- PbS3Sr2 (space group No. 164): SCAN+rVV10 average electron effective mass 0.35 m_0
- monoclinic hafnia (space group No. 14), [001]–[010] shear strain: +3.38%: DFT (r2SCAN) lowest optical-branch frequency at the BZ center (negative for an imaginary mode) 109.2 1/cm, average high-frequency dielectric constant 4.539, static refractive index n(0) averaged over directions 2.131 [lab value: HfO2 (monoclinic, P21/c): refractive index = 2.01 (film, at 550 nm, spectroscopic ellipsometry); unstrained HfO2 (phase not stated): electronic permittivity = 4 (from refractive index squared)]
- KSTeY (space group No. 160): LAK ΔHf -1.86 eV per atom
- ZnRh2In (space group Fm-3m): vdW-DF-cx lowest optical-branch frequency at the BZ center (negative for an imaginary mode) 169.0 1/cm
- LiOsSiTa (space group No. 216): DFT-PBEsol (remark: without LO-TO splitting) highest Γ-point phonon frequency 463 1/cm
- BaGa2O4 (barium gallate) (space group No. 4): SevenNet-0+D3(BJ) (machine-learned potential) lowest optical-branch frequency at the BZ center (negative for an imaginary mode) 50.06 1/cm
- HfNi2Si2 (space group No. 139), under 10 GPa: r2SCAN-L DOS within ~0.2 eV of EF 0.520 states/eV per atom
- I4K2Pb (space group No. 12): MACE-MPA-0 (machine-learned potential) lowest optical-branch frequency at the BZ center (negative for an imaginary mode) 31.87 1/cm
- CaHgO2 (space group R-3m): DFT (r2SCAN) shear modulus (VRH average) 16.01 GPa, VRH Young's modulus 44.90 GPa, C11 97.99 GPa, C12 38.87 GPa, C13 56.89 GPa
- NaAg3Sr2S4 (space group Cm): DFT (r2SCAN) average electron effective mass 0.23 m_0
- Ta2CoNi3 (space group R-3m): PBEsol+SOC theoretical bandgap energy 0.00 eV
- Ag2BaSi2 (space group No. 139), under biaxial strain of -1% in the (110) plane: PET-OMat-S (machine-learned potential) lowest optical-branch frequency at the BZ center (negative for an imaginary mode) 68.14 1/cm
- TiPt2Se4Te2 (space group P-3m1), +2% uniaxial strain along [11-20], other dimensions held: r2SCAN+rVV10 DOS within ~0.2 eV of EF 0.297 states/eV per atom, spin polarization P close to the Fermi level 66.97 %, maximum local spin moment 0.303 μ_B
- Cu2MgS2Se2Ti (space group No. 42): DFT (r2SCAN) atomic volume 21.1 Å3/atom
- NiRu (space group No. 166): hybrid DFT (HSE06) theoretical bandgap energy 0.00 eV
- At4Ca4ClF3 (space group No. 121): r2SCAN+D3(BJ)-ATM (remark: doubtful) directionally averaged hole effective mass (harmonic mean) 0.768 m_0